Computed values

Formula & Space group & Theory & Energy above the convex hull [meV/atom] & Cohesive energy of the solid [eV atom⁻¹] & Mass per unit volume [g/cc] & Formation energy with SOC [eV atom⁻¹] & observed \\
\hline
tetragonal Pb$_{3}$O$_{4}$ & - & DFT-r2SCAN & 0.0 & 4.00 & 8.67 & -1.059 & cohesive energy = 3.3927 eV per atom (tetragonal, 0 K), density = 9.1 g/cm³ (298 K), formation enthalpy = -1.064 eV/atom (298 K, Kubaschewski thermochemical tables) \\
TaLi$_{7}$O$_{6}$ & No. 146 & DFT-r2SCAN & 35 & 4.95 & 4.22 & -2.376 & - \\